Computed values

With GGA-PBEsol, we obtain for ordered Ir₂Ge₀.₅Si₀.₅ in P4mm a volume of 14.6 Å³/atom.
Calculations on TaNaO₃ in Cmmm with HSE yield a volume of 12.8 Å³/atom. As measured, TaNaO3 (Pnma) has a volume of 11.74 Å³/atom (diffraction).
Calculations on MgSe in P4₂/mnm with HSE yield a theoretical band gap of 3.63 eV. In experiments on MgSe (zincblende, F-43m), the band gap is 4.0 eV.
Calculations on LuSbO₄ in I4₁/a with r²SCAN+D3(BJ)-ATM yield a static dielectric constant of 33.2.
With r²SCAN, we obtain for Nb₂VCN₂ in I4/mmm a formation energy of -0.97 eV/atom.
Calculations on Y₂O₃ in Pbcn (at 20 GPa) with r²SCAN yield a volume of 12.7 Å³/atom. When Y2O3 (Ia-3) at ambient pressure is measured, the volume is 14.91 Å³/atom (diffraction).
With r²SCAN, we obtain for SrSiSO₆ in P312 a formation energy of -2.19 eV/atom.
With MACE-MPA-0 (machine-learned potential), we obtain for Ta3Ni in P4/mmm (remark: without LO-TO splitting) a highest zone-center phonon frequency of 140 cm-1.